Calculated properties

1. HgMg in R$\bar{3}$m, no. 166: DFT (PBEsol) (remark: doubtful) lattice constant c 13.49 Å
2. Bi$_3$FeHf$_5$ in P6$_3$/mcm, no. 193: DFT (PBE) formation energy -0.13 eV per atom
3. PdCa$_4$O$_6$ in R$\bar{3}$c, no. 167, -3.6% biaxial strain in the (0001) plane: DFT (r2SCAN) electron effective mass 1.65 electron masses
4. HfGeO$_4$ (hafnium germanate) in Cmmm, no. 65, -0.8% biaxial strain in the (010) plane: DFT (PBEsol) theoretical smallest direct gap 1.697 eV
5. Co$_3$Fe in Pm$\bar{3}$m, no. 221: DFT (r2SCAN) (remark: without LO-TO splitting) highest zone-center phonon 313 cm⁻¹
6. eta-InCu$_2$ in P6$_3$/mmc, no. 194: optB88-vdW formation energy 0.13 eV per atom; vs experiment: formation enthalpy -24 kJ/mol (η)
7. AgNi in Pm$\bar{3}$m, no. 221: TPSS theoretical band gap 0.00 eV
8. Na3Li3Bi2 in P3m1, on the lattice of Na3Li3Sb2: DFT (PBE) mean distance to the nearest neighbour 2.945 Å, mean distance from the Bi site to its 11 nearest neighbours 3.146 Å
9. Al$_{10}$WNb in P312, no. 149, +3% biaxial strain in the (0001) plane, other dimensions held: LAK (remark: doubtful) density of states within about 0.4 eV of the Fermi level 0.276 states/eV per atom
10. Hf$_2$ScKO$_6$ in C2/m, no. 12: DFT (PBE) density 5.540 g/cm³, mean distance to the nearest neighbour 2.073 Å, lattice constant a 11.28 Å, lattice constant b 5.682 Å, lattice constant c 5.593 Å, β of the conventional cell 116.1 °
11. AgSrSeBr in P4/nmm, no. 129: PET-MAD-S 1.6 (machine-learned potential) elastic constant C44 11.96 GPa, Poisson's ratio (Hill average) 0.336, longitudinal speed of sound in a polycrystal 3.105 km/s, transverse speed of sound in a polycrystal 1.542 km/s, elastic Debye temperature 173.5 K
12. Ga$_2$Zn$_2$CdO$_6$ in R3m, no. 160: DFT (r2SCAN) electron effective mass 0.21 electron masses
13. C2 Ga1 V1 in P3m1: DFT (PBEsol) (remark: doubtful) lattice constant c 9.457 Å, shortest distance from Ga to its first shell of neighbours 1.994 Å
14. AlCuRuNb in Pmmm, no. 47, +1.6% biaxial strain in the (001) plane: DFT (r2SCAN) volume 14.8 Å³ per atom
15. CoIrRu$_2$ in P3m1, no. 156: DFT (PBE) magnetic moment 0.41 μB per atom
16. LaPO4 in Cmcm: SevenNet-0 (machine-learned potential) volume 11.9 Å³ per atom; vs experiment: LaPO4 (P21/c): volume 12.79 Å³/atom (diffraction)
17. Ti2N2O in Cmc21: DFT (PBEsol) (remark: doubtful) hole mass (harmonic mean over directions) 2.017 m_e
18. AcH$_2$ (actinium dihydride) in Fm$\bar{3}$m, no. 225, -2.25% uniaxial strain along [111]: r2SCAN+rVV10 density of states within about 0.2 eV of the Fermi level 0.283 states/eV per atom, mean Fermi velocity 6.027 10⁵ m/s, energy relative to the unstrained cell 3.272 meV/atom, uniaxial stress, positive in tension -2.664 GPa
19. AlInS$_3$ in P6$_3$/mmc, no. 194: DFT (r2SCAN) hole mass (harmonic mean over directions) 0.901 m_e
20. IrTiO$_4$ in Cmmm, no. 65, -1% uniaxial strain along [001]: DFT (PBEsol) lowest optical phonon at the zone centre (negative if imaginary) -94.06 cm⁻¹
21. B3Al2Sb5 in C2: MACE-MPA-0 (machine-learned potential) formation energy 0.25 eV per atom
22. WNa$_3$N$_3$ in Cc, no. 9, +1.5% biaxial strain in the (010) plane, other dimensions held: PBE0@PBE theoretical band gap 3.43 eV
23. LaYO$_3$ (lanthanum yttrium oxide) in P$\bar{3}$m1, no. 164, +3.6% biaxial strain in the (0001) plane: DFT (r2SCAN) volume 15.3 Å³ per atom
24. rock-salt BaTe in Fm-3m: PET-OMat-S (machine-learned potential) volume 44.6 Å³ per atom; vs experiment: volume 42.62 Å³/atom (diffraction)